Computed values

## monoclinic ordered GaP0.25As0.75 (Cm)
r2SCAN meta-GGA results
ΔHf: -0.47 eV per atom

## monoclinic PdSeS (P21/c), -2.4% equibiaxial strain in (010), other strain components zero
DFT (PBEsol) results
strain energy: 15.77 meV atom⁻¹
average of the two in-plane principal stresses (tension taken as positive): -5.279 GPa

## trigonal InGaNAs (P3m1)
DFT-LDA results
remark: without LO-TO splitting
highest phonon wavenumber at q = 0 (without LO–TO splitting): 553 1/cm

## MoReS4, sheet, +1.6% biaxial strain in its plane
DFT (PBEsol) results
electron work function: 4.48 eV

## orthorhombic ordered PbZr0.5Ti0.5O3 (Pmm2)
DFT (PBE) results
cell volume per atom: 14.3 Å³/atom

## rhombohedral yttrium orthoaluminate (R-3c), +1% isotropic strain within the (0001) plane
DFT (PBEsol) results
remark: without LO-TO splitting
highest phonon wavenumber at q = 0 (without LO–TO splitting): 744 1/cm

## LaScGeI2, sheet
HSE03 results
calculated energy gap: 0.48 eV

## In2PI (P3m1), at 1.5 GPa
PBE+D3(BJ) results
cell volume per atom: 27.2 Å³/atom

## GST124, sheet
DFT (PBE) results
lattice constant a: 4.266 angstrom
nearest-neighbor distance averaged over all atoms: 2.988 angstrom
geometric thickness (center to center of the outermost atoms): 11.15 angstrom

## orthorhombic Ta2Mo3Co3 (Amm2), at 3 GPa
DFT-LDA results
average DOS within approximately ±0.2 eV of the Fermi level: 1.254 states/eV per atom

## monoclinic ordered SnS1.5Se0.5 (Cm), +1.5% isotropic strain within the (100) plane
PBE+D3(BJ) results
cell volume per atom: 23.7 Å³/atom

## monoclinic Mg3GeO4 (Cm)
vdW-DF-cx results
me*: 0.46 mₑ

## rhombohedral B2NP (R3m)
r2SCAN meta-GGA results
me*: 0.40 mₑ

## B1 magnesium sulfide
r2SCAN meta-GGA results
polycrystalline Poisson's ratio ν (Hill average): 0.210
polycrystalline longitudinal sound velocity: 7.709 km s⁻¹
polycrystalline transverse sound velocity: 4.671 km s⁻¹
Debye temperature from elastic constants: 591.9 K

## Pb2SeTe (R-3m)
HSE06@PBE results
calculated smallest valence-to-conduction band gap at the same k-point: 0.784 eV
expt.: PbSe0.5Te0.5 (alloy, Fm-3m): band gap 0.3 eV (300 K, optical gap)

## AgBiSe2 (P4/mmm)
PW91 results
average DOS within approximately ±0.2 eV of the Fermi level: 0.278 states/eV per atom

## cubic ordered Cd0.75Zn0.25S (P-43m), +1% isotropic strain within the (001) plane
PET-OMat-S (machine-learned potential) results
lowest ω_opt(Γ) (< 0 if imaginary): 56.83 1/cm

## orthorhombic ordered Ta0.5Nb0.5As0.5P0.5 (Imm2)
DFT (PBE) results
average DOS within approximately ±0.2 eV of the Fermi level: 0.171 states/eV per atom
average Fermi velocity: 3.217 10⁵ m/s

## orthorhombic titanium orthosilicate (Cmmm), +1.5% equibiaxial strain in (010), other strain components zero
DFT (PBE) results
remark: without LO-TO splitting
highest phonon wavenumber at q = 0 (without LO–TO splitting): 803 1/cm

## germanium tetrafluoride, sheet
DFT-LDA results
ionisation energy: 10.98 eV

## clinoenstatite (magnesium metasilicate), -1.6% isotropic strain within the (010) plane
DFT (PBEsol) results
cell volume per atom: 10.2 Å³/atom
expt.: unstrained MgSiO3 (P21/c): volume 10.61 Å³/atom (diffraction)

## trigonal Hg3S2Te (P3m1)
r2SCAN meta-GGA results
cell volume per atom: 29.0 Å³/atom

## tetragonal magnesium ferrite (I41/amd)
LDA+U results
magnetization M: 0.00 μ_B/atom
expt.: MgFe2O4 (spinel, Fd-3m): saturation moment per atom 0.157 μB (0 K)

## trigonal Cu2CdGeO4 (P-3m1)
PBE+D3(BJ) results
cell volume per atom: 11.6 Å³/atom